DFT results

InAsO4 in Cmcm; WC; modulus of rigidity (Hill average): 34.88 GPa; polycrystalline Young's modulus (Hill): 88.93 GPa; isotropic Poisson ratio (VRH): 0.275; polycrystalline P-wave velocity: 4.587 km s⁻¹; polycrystalline transverse sound velocity: 2.556 km s⁻¹
HfSn3S6Se2 in R-3m; DFT-r2SCAN; V/N: 24.6 Å³/atom
Mg2GeO4 in #164, constrained to the Mg2SiO4 lattice; DFT-r2SCAN (remark: without LO-TO splitting); highest optical phonon frequency at Γ: 869 1/cm [experiment: unstrained Mg2GeO4 (Fd-3m): highest zone-centre phonon 777 cm⁻¹ (powder, Raman)]
Ba2AgCuAs2 in #187; rev-vdW-DF2 (remark: without LO-TO splitting); highest optical phonon frequency at Γ: 181 1/cm
Zn2Al3 in #166; DFT-r2SCAN; out-of-plane (c-axis) ρλ product: 6.533 10⁻¹⁶ Ω m²
CaAg2S2 in #164; DFT-HSE06; formation energy per atom: -0.99 eV/atom
KTl2TaSe4 in #121; N12; formation energy per atom: -0.69 eV/atom
Sn3MgSe2Te2 in #160; DFT-PBEsol; formation energy per atom: -0.50 eV/atom
PdAg in #12; PBEsol+DMFT; largest persistent d-electron local moment in the paramagnet: 0.013 μB; max. d-shell μ_inst: 0.587 μB; quasiparticle mass enhancement factor m*/m_b: 1.036
double perovskite Ba2ScSbO6, under biaxial strain of +2.25% in the (001) plane, other dimensions fixed; DFT-r2SCAN; ε_s: 25.8 [experiment: unstrained Ba2ScSbO6 (tetragonal): static permittivity 24.3 (at 1 MHz)]
scheelite-type CaMoO4 in I41/a, -0.5% biaxial strain in the (110) plane; DFT-PBEsol; lowest Γ-point phonon frequency excluding acoustic modes (imaginary reported as negative): 105.5 1/cm
Y3LiCu2 in P4/mmm; DFT-PBEsol (remark: without LO-TO splitting); highest optical phonon frequency at Γ: 331 1/cm